First-principles data

| formula | space group | case | method | result | measured |
|---|---|---|---|---|---|
| D03 FeCo3 | - | - | r2SCAN | magnetization M 2.1 μB/atom | - |
| Ca1 O3 (010) surface | Aea2 | - | r2SCAN | surface energy σ 0.7 J m-2 | - |
| Ti2Zn2Al | Cmmm | - | r2SCAN | shear modulus G 73 GPa; modulus of elasticity in tension 182 GPa | - |
| tetragonal yttrium oxide fluoride | - | - | a photodiode's simulation (drift-diffusion, with HSE06's gap and AMSET on r2SCAN's bands) | product of 3 dB bandwidth and QE 0.00 GHz; photodiode quantum efficiency (QE) at 193 nm 0.00 % | - |
| B1 Li1 Si1 | F-43m | - | r2SCAN+rVV10 | ω_max(Γ) without LO-TO splitting 637 1/cm; absolute Raman efficiency of the dominant line in the 700–1400 cm⁻¹ window 0.0 10⁻⁹ per cm and steradian; combined scattering efficiency of all Raman peaks from 700 to 1400 cm⁻¹ (longitudinal optical phonons omitted) 0.0 10⁻⁹ per cm and steradian | - |
| Dy6 Ir1 Se5 (11-1) surface | C2/m | - | r2SCAN | work function φ 2.9 eV | - |
| Hf4 K1 Se8 | R-3m | start: PBEsol | G0W0 from PBEsol | quasiparticle residue ZF at the Fermi surface in G₀W₀ starting from PBEsol 0.623; band narrowing at EF from PBEsol to G0W0 -18 %; width of the occupied bands in PBEsol-based single-shot GW 0.32 eV | - |
| C6 N6 O3 | P21 | - | r2SCAN+rVV10 | magnetization M 0.0 μB/atom | - |
| rhombohedral LaAlO3 | R-3c | - | r2SCAN | r2SCAN electronic dielectric constant 4.38 | electronic permittivity = 4.51 (perovskite, single crystal, FTIR reflectivity with factorized TO-LO fit) |
| Ba1 La1 Mg1 O6 Ru1 (100) surface | I-4 | - | r2SCAN | surface energy σ 1.2 J m-2 | - |
| zabuyelite (dilithium carbonate) | C2/c | - | HSE06 | magnetization M 0.0 μB/atom | - |
| Cd2 O3 Sr1 | Cmcm | - | r2SCAN | r2SCAN electronic dielectric constant 4.30 | - |
| Cd3BeTe4 | I-42m | - | r2SCAN | volume per atom 32 Å3/atom | - |
| SrLaPb6 | P4/mmm | - | r2SCAN | formation enthalpy -0.5 eV atom⁻¹ | - |
| lead tetraborate | Pmn21 | - | r2SCAN+rVV10 | calculated Eg 4.8 eV | - |
| Co1 Fe1 Nd1 Si2 | I-4m2 | - | r2SCAN | volume per atom 16 Å3/atom | - |